DFT results

Crystal & Space group & Case & Functional & Remark & Result & observed \\
\hline
HfZrTi2O8 & Pm & +4.5% shear strain between [001] and [010] & PBEsol & - & mean distance to the nearest neighbour 1.882 Å; shortest distance from Ti to its first shell of neighbours 1.787 Å; longest distance from Ti to its first shell of neighbours 2.006 Å & - \\
Ag5InSnSb & #25 & +3% biaxial strain in the (001) plane & PBE & - & density of states within about 0.2 eV of the Fermi level 0.282 states/eV per atom & - \\
SbSe & #194 & - & PBE+rVV10L & - & formation energy -0.03 eV per atom & - \\
defect chalcopyrite CdGa2S4 & I-4 & - & PET-OMAD-S (machine-learned potential) & - & formation energy -0.71 eV per atom & - \\
Pr2CuS4 & #139 & - & SevenNet-0 (machine-learned potential) & - & formation energy -1.44 eV per atom & - \\
alpha-tin(II) sulfide & - & +0.5% uniaxial strain along [001] & revPBE & - & electron effective mass 0.19 electron masses & unstrained SnS (Pnma): electron mass 0.45 m_e (density-of-states, approximate) \\
Pb2TiNbO6 & P4/mmm & - & PW91 & doubtful & largest spin moment on one atom 0.000 μB & - \\
NaLiTa2S6 & #146 & - & MACE-MPA-0 (machine-learned potential) & without LO-TO splitting & highest zone-center phonon 456 cm⁻¹ & - \\
ScTiCu2 & #123 & -3.6% biaxial strain in the (001) plane & PBEsol & - & lattice constant a 3.006 Å; lattice constant c 6.584 Å; density 6.137 g/cm³; mean distance to the nearest neighbour 2.644 Å; shortest distance from Cu to its first shell of neighbours 2.597 Å; longest distance from Cu to its first shell of neighbours 3.006 Å & - \\
ZrSnSi2O8 & Pm & - & PBEsol & - & formation energy -2.59 eV per atom & - \\
ZnSiO3 (zinc metasilicate) & #155 & +1% biaxial strain in the (0001) plane & rigid-ion Morse (force field) & - & energy relative to the unstrained cell 2.608 meV/atom; mean in-plane stress, positive in tension 4.575 GPa & - \\
Ir2GaSb & #187 & - & PBE & - & lattice constant a 3.899 Å; lattice constant c 5.557 Å; density 13.07 g/cm³; mean distance to the nearest neighbour 2.631 Å & - \\
2H-silver gallium oxide & #194 & - & r2SCAN & - & volume 12.0 Å³ per atom & AgGaO2 (Pna21): volume 13.59 Å³/atom (293 K, diffraction) \\
Rb3Na2Br5 & #139 & on the lattice of K3Na2Br5 & PBE0 & - & calculated smallest direct gap 5.922 eV & - \\
NaLiNb2O6 & #146 & -1.5% uniaxial strain along [0001] & PBE & - & volume 11.7 Å³ per atom & - \\
GaScO3 & #167 & - & PBEsol & - & density 4.688 g/cm³; mean distance to the nearest neighbour 1.865 Å; lattice constant a 5.259 Å; lattice constant c 14.44 Å; mean distance from the Ga site to its 3 nearest neighbours 1.806 Å & - \\
AlSc2Ga3N6 & #156 & - & PBEsol & - & electron effective mass 0.42 electron masses & - \\
NaCl-type tungsten mononitride & - & - & TPSS & - & density of states within about 0.2 eV of the Fermi level 0.661 states/eV per atom; mean Fermi velocity 8.034 10⁵ m/s & - \\
C & - & sheet & r2SCAN & doubtful & work function 4.27 eV & - \\
TiZrSi4 & #22 & - & PBEsol & - & density of states within about 0.2 eV of the Fermi level 0.351 states/eV per atom & - \\
HfTaSi & Amm2 & -1.5% uniaxial strain along [010] & CHGNet 0.3.0 (machine-learned potential) & - & volume 17.5 Å³ per atom & - \\
alpha-manganese(II) telluride & #194 & +2.4% biaxial strain in the (0001) plane & SevenNet-0 (machine-learned potential) & doubtful: it relaxed to a cell whose proportions differ from the given one's by over 8% & volume 23.6 Å³ per atom & unstrained MnTe (P63/mmc): volume 24.89 Å³/atom (diffraction) \\
Ge2PtS3Se3 & - & sheet, +2% biaxial strain in its plane & HSE06@PBE & doubtful & ionization energy 6.17 eV & - \\
Ge2Ti2Te5 & #164 & +1% uniaxial strain along [11-20] & rev-vdW-DF2 & - & volume 26.0 Å³ per atom & - \\